LiSr4B3N6 (Im-3m): theory against experiment

Density. Calculations give 3.76 g/cm³ with DFT (PBE), 3.91 g/cm³ with DFT (PBEsol), 3.81 g/cm³ with r2SCAN meta-GGA, 3.92 g/cm³ with HSEsol, 3.86 g/cm³ with r²SCAN+rVV10 and 3.806 g/cm³ with HSE06 hybrid DFT. In the lab it is 3.797 g/cm³ (cubic, X-ray density).

Volume. Calculations give 14.33 Å³/atom with HSEsol, 14.96 Å³/atom with DFT (PBE), 14.74 Å³/atom with r2SCAN meta-GGA, 14.85 Å³/atom with optB88-vdW, 13.9 Å³/atom with DFT-LDA, 14.98 Å³/atom with SOGGA11-X, 14.66 Å³/atom with r²SCAN0, 14.58 Å³/atom with PET-OMat-S+D3(BJ) (machine-learned potential), 14.38 Å³/atom with PET-OMAD-S (machine-learned potential), 15.02 Å³/atom with SevenNet-l3i5 (machine-learned potential), 14.74 Å³/atom with r²SCAN+SOC, 14.72 Å³/atom with HSE06 hybrid DFT, 14.45 Å³/atom with DFT (PBEsol) and 14.57 Å³/atom with r²SCAN+rVV10. Experiment gives 14.80 Å³/atom (diffraction).

Lattice constant a. Calculations give 7.45 Å with HSE06 hybrid DFT and 7.445 Å with r2SCAN meta-GGA. In the lab it is 7.456 Å (X-ray diffraction).